compound & symmetry & case & theory & remark & result & experiment \\
\hline
Ti$_{2}$Se$_{3}$S & - & two-dimensional structure, +3% biaxial strain in its plane & PBE+rVV10L & - & strain energy 18.54 meV atom⁻¹; average in-plane stress (tensile positive) 2.753 N/m & - \\
monoclinic Sn$_{3}$Ge$_{2}$SiN$_{8}$ & C2/m & +1% uniaxial strain along [001] & PBEsol & - & electron band mass 0.15 m0 & - \\
GaN & - & two-dimensional structure & PBE & - & VBM depth below vacuum 5.3 eV & - \\
monoclinic Zn$_{3}$HgSe$_{4}$ & Pm & -0.5% biaxial strain in the (010) plane & PBEsol & - & harmonic mean of the directional hole effective masses 0.143 m0; strain energy 0.424 meV atom⁻¹; average in-plane stress (tensile positive) -0.513 GPa & - \\
rhombohedral Ge$_{5}$Si$_{3}$ & R3m & +1.5% uniaxial strain along [0001] & LDA & - & mean atomic volume 22 A^3/atom & - \\
4H-SiC & P63mc & +2% biaxial strain in the (11-20) plane & PBEsol & - & low-frequency dielectric constant 11 & unstrained SiC (4H, P63mc): static permittivity = 10 \\
In2SeS & P-6m2 & - & PBE+D3(BJ) & without LO-TO splitting & maximum zone-center phonon frequency (no LO-TO splitting) 275 1/cm & - \\
NbMoAl6 & Cmmm & - & rSCAN & - & calculated energy band gap 0.0 eV & - \\
monoclinic Ta$_{4}$WTiC$_{6}$ & C2/m & +1.2% biaxial strain in the (100) plane & LDA & - & average DOS within approximately ±0.4 eV of the Fermi level 0.340 states/eV per atom & - \\
cubic WS$_{3}$ & Pm$\bar{3}$m & -2.4% biaxial strain in the (111) plane & r2SCAN & without LO-TO splitting & maximum zone-center phonon frequency (no LO-TO splitting) 401 1/cm & - \\
cubic C & Fd$\bar{3}$m & - & PBE+D3(BJ) & - & mean atomic volume 6 A^3/atom & volume = 5.67 Å³/atom (323 K, diffraction) \\
cubic YHF & F$\bar{4}$3m & - & PBE & - & average DOS within approximately ±0.2 eV of the Fermi level 0.423 states/eV per atom; mean Fermi velocity ⟨v$_{F}$⟩ 4.307 10⁵ m/s & - \\